At the HSE06 level, RbCdP (P63/mmc) (in the unit cell of KCdP) shows a computed minimum direct energy gap of 1.096 eV.

At the HSE06 level, α-YSF (P4/nmm) shows a computed minimum direct energy gap of 2.238 eV.

According to MN12-L, LaTeF (P4/nmm) has a computed minimum direct energy gap of 1.054 eV.

At the PBEsol level, PbMg4Se5 (Imm2) shows a bulk modulus of 43 GPa.

According to r²SCAN, ordered Sn0.6Si0.3Ge0.1 (R3m) (under uniaxial strain of -0.5% in the [11-20] direction) has a cell length a of 4.349 angstrom, a lattice constant c of 53.32 angstrom, a density ρ of 4.975 g cm⁻³, an average nearest-neighbour interatomic distance of 2.589 angstrom, a minimum first-shell distance around Sn of 2.593 angstrom and a maximum first-shell bond length around tin of 2.845 angstrom.

According to HSE06+D3(BJ), SnPt3S8 (C2/m) (in the unit cell of SnPt3Se8) has a computed band gap of 1.48 eV.

According to LDA, MnZnSi (P4/nmm) (remark: not the ground state) has a density of states within about 0.2 eV of the Fermi energy of 0.525 states/eV per atom, a spin polarization around the Fermi energy of 10.10 % and a maximum site-projected spin moment of 1.702 μ_B.

At the rigid-ion Morse (force field) level, Ba2GeO4 (Fddd) shows a lowest zone-center optical phonon frequency (negative if imaginary) of 28.38 1/cm.

At the SevenNet-0 (machine-learned potential) level, RuWCN (Amm2) shows a formation energy per atom of 0.16 eV per atom.

At the PBEsol level, NaB2NbO6 (R-3) (remark: without LO-TO splitting) shows a top zone-centre optical mode of 1210 1/cm.

According to HSE06+D3(BJ), ZrSe2 (R-3m) has a computed minimum direct energy gap of 1.847 eV. Experiment gives ZrSe2 (P-3m1) a smallest direct gap of 1.61 eV.

At the WC level, BaAl2 (Fd-3m) shows a density of states within about 0.2 eV of the Fermi energy of 0.585 states/eV per atom.

At the PBEsol level, TiVCN (P4mm) shows a computed band gap of 0.00 eV.

At the r²SCAN level, Ag2FePbS4 (Fmm2) shows a formation energy per atom of -0.34 eV per atom.

At the LDA+U level, NbVBr6 (I4/mmm) shows a net magnetic moment μ of 0.00 μB/atom.

According to HSE06, BaSrTiTe2Se2 (P21) has a computed band gap of 2.39 eV.

According to HSE06, Ba3O2Se (P-3m1) has a V/N of 25.4 Å3/atom.

According to HSE06, AgTlSe2 (C2/m) has a computed band gap of 0.00 eV. When AgTlSe2 (phase not stated) is measured, the band gap is 0.72 eV.

According to LDA, SrCdSbH (P3m1) (in the unit cell of SrZnSbH) has a computed minimum direct energy gap of 1.883 eV.

At the PBEsol level, anti-K2NiF4-type Ca4Bi2O (sheared by +4.5% between the [100] and [001] axes) (remark: without LO-TO splitting) shows a top zone-centre optical mode of 313 1/cm.

At the mBEEF level, SrCa2NP (P4/mmm) shows a formation energy per atom of -1.04 eV per atom.

At the rev-vdW-DF2 level, LaGa2Sb (P4/mmm) (remark: doubtful) shows an avg. Fermi velocity vF of 5.686 10⁵ m/s.

According to r²SCAN+D3(BJ), ordered Ga0.6Al0.4As0.8Sb0.2 (Cm) (remark: doubtful: it includes the strain energy of another functional's geometry) has a formation energy per atom of -0.43 eV per atom.

According to PBEsol, TiRh5 (Cmmm) (under uniaxial strain of +1% in the [001] direction) has a computed band gap of 0.00 eV.

According to evGW0@r²SCAN, B3N2P (Imm2) ((100) in-plane biaxial strain of +3.6%) has a computed minimum direct energy gap of 1.441 eV.

According to vdW-DF3-opt2, Hf2Zr2CN3 (P4mm) has a density of states within about 0.2 eV of the Fermi energy of 0.297 states/eV per atom.

At the MACE-MPA-0+D3(BJ) (machine-learned potential) level, Rh4As4SeS3 (Cm) shows a bulk modulus of 171 GPa.

According to r²SCAN, Hf2TiRu3Fe3Sn3 (Imm2) has a density ρ of 11.18 g cm⁻³, an average nearest-neighbour interatomic distance of 2.680 angstrom, a cell length a of 4.418 angstrom, a cell length b of 13.25 angstrom, a lattice constant c of 6.249 angstrom and an average distance from the Sn site to its first coordination shell of 2.846 angstrom.

At the PBEsol level, PbZnSnTe3 (Imm2) (in the unit cell of PbCdSnTe3) shows a density of states within about 0.2 eV of the Fermi energy of 0.215 states/eV per atom.

At the r²SCAN level, ordered Sr0.5Ca0.5PbTe0.5S1.5 (Pm) shows a density ρ of 5.539 g cm⁻³, an average nearest-neighbour interatomic distance of 2.900 angstrom, a cell length a of 7.458 angstrom, a cell length b of 4.303 angstrom, a lattice constant c of 7.558 angstrom and an interaxial angle β in the conventional cell of 108.8 degrees.

According to LDA (VWN), MnSnTaS6 (P3m1) has a density of states within about 0.2 eV of the Fermi energy of 0.329 states/eV per atom, a spin polarization around the Fermi energy of -32.35 % and a maximum site-projected spin moment of 2.878 μ_B.

At the rVV10 level, dehydroxylated pyrophyllite (Al2Si4O11) (P-1) (+0.75% biaxial strain in the (001) plane) shows a V/N of 13.4 Å3/atom. Experiment gives unstrained Al2Si4O11 (P-1) a volume of 13.06 Å³/atom (diffraction).